Calculated properties

AgSn in No. 141; PBEsol; D(E) averaged from about 0.2 eV below to about 0.2 eV above E$_{F}$: 0.359 states/eV per atom; average v$_{F}$: 10.52 10⁵ m/s; elastic stiffness coefficient c$_{11}$: 98.00 GPa; elastic stiffness coefficient c$_{12}$: 74.72 GPa; elastic stiffness coefficient c$_{13}$: 64.70 GPa; elastic stiffness coefficient c$_{33}$: 95.72 GPa
InGa2N3 in I-4m2; AM05; calculated smallest valence-to-conduction band gap at the same k-point: 0.743 eV
InAlO$_{3}$ in No. 160; PBE; average volume per atom: 11.2 A^3/atom
InAl$_{2}$N$_{3}$ in No. 156, +3% (0001) biaxial strain; PBEsol; K$_{0}$: 144 GPa
diamond (carbon), +0.8% (001) biaxial strain; WC; average volume per atom: 5.8 A^3/atom [lab value: unstrained C (Fd-3m): volume = 5.67 Å³/atom (323 K, diffraction)]
hexagonal delafossite copper scandium oxide; PBEsol; elastic stiffness coefficient c$_{33}$: 390.3 GPa; elastic stiffness coefficient c$_{44}$: 18.80 GPa; Poisson's ratio (Voigt–Reuss–Hill average): 0.359; v$_{L}$ (polycrystal): 6.743 km s⁻¹; S-wave velocity of the polycrystalline material: 3.161 km s⁻¹; elastic-constant Debye temperature T$_{D}$: 455.2 K
AlB2-type zirconium diboride, at 2.5 gigapascals; PBEsol; lattice constant a: 3.145 Å; c-axis length: 3.495 Å; volumetric mass density: 6.260 g/cm^3; nearest-neighbor distance averaged over all atoms: 2.050 Å; shortest B–neighbor distance in the first coordination shell: 1.816 Å; maximum first-shell bond length around boron: 1.816 Å [lab value: ZrB2 (P6/mmm) at ambient pressure: density = 6.08 g/cm³; ZrB2 (hexagonal, P6/mmm) at ambient pressure: a = 3.156, c = 3.537 Å]
TiWN in P3m1; PET-MAD-S 1.6 (machine-learned potential); average volume per atom: 12.0 A^3/atom